GGA-PBE predicts that Ni8Ge3Si5 (Pm) has a DOS near EF (about ±0.4 eV) of 0.280 states/eV per atom.
Measurements on unstrained YFe3 (R-3m) find an ordered moment of 1.77 μB (polycrystal, for Fe, 2 K, mean over Fe sites). GGA-PBEsol gives YFe3 (R-3m) (-2% biaxial strain in the (0001) plane) a DOS near EF (about ±0.4 eV) of 1.049 states/eV per atom, a spin polarization ratio near the Fermi energy of -12.11 %, a maximum local spin moment of 1.834 μ_B, a total energy per atom referenced to zero strain of 8.015 meV per atom and a mean biaxial stress (tension positive) of -4.487 GPa.
GGA-PBEsol predicts that MgNi2P (Pnma) has a DOS near EF (about ±0.4 eV) of 0.385 states/eV per atom.
LDA gives W3MoTe8 (Pm) a DOS near EF (about ±0.4 eV) of 0.306 states/eV per atom.
GGA-PBEsol predicts that Sr2RuNbO6 (I4/m) (remark: doubtful) has a DOS near EF (about ±0.4 eV) of 0.300 states/eV per atom and a spin polarization ratio near the Fermi energy of -52.25 %.
GGA-PBEsol predicts that Cu3Sn4O12 (Im-3) has a DOS near EF (about ±0.4 eV) of 0.322 states/eV per atom, a spin polarization ratio near the Fermi energy of 33.29 % and a maximum local spin moment of 0.175 μ_B.
GGA-PBE predicts that Pb2Si4C3Ge3 (P3m1) has a DOS near EF (about ±0.4 eV) of 0.129 states/eV per atom.
GGA-PBE predicts that TiNbO4 (Pmn21) has a DOS near EF (about ±0.4 eV) of 0.419 states/eV per atom.
GGA-PBE predicts that Ni5Te8 (P-3m1) has a DOS near EF (about ±0.4 eV) of 0.593 states/eV per atom.
GGA-PBE predicts that V10Sn3Si3 (P-62m) has a DOS near EF (about ±0.4 eV) of 0.856 states/eV per atom.
WC predicts that TaNbC2 (P-6m2) has a DOS near EF (about ±0.4 eV) of 0.438 states/eV per atom.
RPBE gives Eu4Ag3InAs4 (P-6m2) (at 1 GPa) (remark: doubtful) a DOS near EF (about ±0.4 eV) of 0.289 states/eV per atom and a spin polarization ratio near the Fermi energy of 22.85 %.
GGA-PBE gives RuCo3Si8 (R-3m) (+2.4% uniaxial strain along [1-100], other dimensions held) a DOS near EF (about ±0.4 eV) of 0.392 states/eV per atom, a total energy per atom referenced to zero strain of 5.797 meV per atom and an axial stress under uniaxial loading (tensile positive) of 5.602 GPa.
GGA-PBE gives CaZrNi10 (P6/mmm) a DOS near EF (about ±0.4 eV) of 1.143 states/eV per atom, a spin polarization ratio near the Fermi energy of -29.81 % and a maximum local spin moment of 0.352 μ_B.
TPSS gives Ga6N3P2As (P3m1) a DOS near EF (about ±0.4 eV) of 0.072 states/eV per atom.
optB88-vdW gives AgCu5Sn2 (Pm) (+3% biaxial strain in the (100) plane) a DOS near EF (about ±0.4 eV) of 0.261 states/eV per atom.